Computed values

| Formula | Symmetry | Case | experiment | Method | Remark | Result |
|---|---|---|---|---|---|---|
| Hf$_2$RuAu | Fm$\bar{3}$m | - | - | PBEsol | - | formation energy -0.47 eV atom⁻¹ |
| ScNi$_4$Au | F$\bar{4}$3m | - | - | SevenNet-0 (machine-learned potential) | - | formation energy -0.40 eV atom⁻¹ |
| NiCoGe$_4$ | Cmmm | - | - | r²SCAN | - | calculated bandgap energy 0.00 eV |
| Zr$_2$Se$_3$Te | P$\bar{6}$m2 | - | - | rVV10 | - | average volume per atom 27.3 Å^3/atom |
| Ba3CaIr2Ag2N2 | Fmmm | - | - | r²SCAN | - | average volume per atom 24.0 Å^3/atom |
| HgLaScCd | F$\bar{4}$3m | - | - | PBEsol | - | average volume per atom 25.2 Å^3/atom |
| In$_4$N$_3$As | P3m1 | -2.4% uniaxial strain along [0001] | - | r²SCAN | - | lowest zone-centre optic mode frequency (negative when imaginary) 33.96 cm-1 |
| Hg$_2$ZnSSe$_2$ | P3m1 | - | - | Stillinger-Weber (force field) | - | average volume per atom 25.2 Å^3/atom |
| Ba2GaTaO6 | Fm-3m | - | - | PBEsol | - | lowest zone-centre optic mode frequency (negative when imaginary) 126.1 cm-1; average ε$_∞$ 4.890; lattice thermal conductivity at 300 K, averaged over x, y and z 7.421 W m⁻¹ K⁻¹; mean phonon thermal conductivity κ$_{ph}$ at 300 K, excluding phonon-isotope scattering 7.450 W m⁻¹ K⁻¹; mean long-wavelength refractive index 2.211; n$_e$ − n$_o$ 0.000 |
| Pb$_3$SnS$_4$ | C2/m | - | - | AM05 | - | average volume per atom 25.3 Å^3/atom |
| LaYO$_2$H$_2$ | P$\bar{4}$m2 | - | - | HSE06 | - | calculated bandgap energy 4.38 eV |
| Sc2Co4BCSi2 | Amm2 | - | - | r2SCAN+rVV10 | - | formation energy -0.54 eV atom⁻¹ |
| Mg$_2$Cd$_3$Se$_5$ | I$\bar{4}$m2 | +0.5% biaxial strain in the (001) plane | - | r²SCAN | - | ε(0) 8.5 |
| omega-phase Ti | - | - | Ti (P63/mmc): band gap = 0 eV (a metal, no gap) | SG4 | - | calculated bandgap energy 0.00 eV |
| Ta2NiAl3 | R-3m | - | - | r2SCAN+rVV10 | - | formation energy -0.51 eV atom⁻¹ |
| Ra$_2$AsPH$_2$ | Pm | - | - | PBEsol | - | average volume per atom 26.6 Å^3/atom |
| chalcopyrite ZnSnAs$_2$ | - | -1% biaxial strain in the (001) plane | unstrained ZnSnAs2 (I-42d): a = 5.85, c = 11.7 Å, density = 5.53 g/cm³ (298 K, pycnometry) | HSE06 | - | lattice parameter along the a axis 5.825 angstrom; lattice constant c 11.90 angstrom; crystal density 5.492 g/cm3; average nearest-neighbor distance 2.508 angstrom; distance from tin to the closest atom in its first coordination shell 2.611 angstrom; longest Sn bond length in the first coordination shell 2.611 angstrom |
| Hg4ZnSe4Te | Imm2 | - | - | LDA | - | average volume per atom 27.9 Å^3/atom |
| Ti$_2$PtNiGe$_2$ | R3m | +2% uniaxial strain along [0001], other dimensions held | - | TASK | - | calculated bandgap energy 0.92 eV |
| SrPdO$_3$ | C2/m | - | - | LMBJ | - | reciprocal of the direction-averaged inverse hole effective mass 2.951 m_0 |
| InCu$_5$Sn$_2$ | Amm2 | - | - | MACE-MPA-0 (machine-learned potential) | without LO-TO splitting | top zone-centre optical mode 183 cm-1 |
| Pb2SnCl6 | R-3m | - | - | rVV10 | - | C13 17.56 GPa; C33 18.55 GPa; C44 10.66 GPa; isotropic Poisson ratio (VRH) 0.327 |
| Mg$_3$IrGa$_3$Ge$_2$ | P$\bar{6}$2m | - | - | r²SCAN | - | phonon-limited in-plane resistivity ρ$_{ab}$ at 300 K 23.71 μΩ-cm; ρ$_{ph}$(300 K) along c 19.29 μΩ-cm; electron-phonon coupling strength λ 0.577; average distance an electron travels between collisions at 300 K 6.432 nm |
| Ca$_3$Cd$_6$BiSb$_2$ | C2/m | - | - | HSE06 | - | average volume per atom 25.9 Å^3/atom |